## SbInO3 in Pnma
GGA-PBEsol results
calculated band gap: 1.68 eV

## ZnB2SiO6 in R-3, on the lattice of NiB2SiO6
HSE results
calculated band gap: 7.60 eV

## α-KrF2, 0.5 GPa
DD-RSH-CAM results
calculated band gap: 8.85 eV

## L12 PtCo3
TM results
calculated band gap: 0.00 eV

## Ba2MnSe4 in Fmmm, -3% uniaxial deformation along [100]
BEEF-vdW results
remark: not the ground state
calculated band gap: 0.00 eV

## Y3PdIn5 in P-62m, -1.5% uniaxial deformation along [1-100]
optPBE-vdW results
calculated band gap: 0.00 eV

## Cr2MoVN4 in P-6m2, P-6m2-type order, 9% pairs of dissimilar atoms
PBEsol+DMFT results
calculated band gap: 0.00 eV

## hexagonal ZnTe in P6_3mc
HSE results
calculated band gap: 2.29 eV
measured: ZnTe (P63mc): band gap = 2.3 eV (nanostructure, micro-photoluminescence of single nanowires at room temperature)

## YSc4AlN6 in P3m1
TPSSh results
calculated band gap: 0.76 eV

## Li2ScAlO4 in R-3m
HSE results
calculated band gap: 4.90 eV

## Cs3Cl2Br in P-6m2, +1.6% uniaxial deformation along [0001]
GW (G₀W₀@PBE) results
calculated band gap: 6.83 eV

## FeGe2F6 in P-1, -1% isotropic strain within the (001) plane
HSE results
calculated band gap: 3.34 eV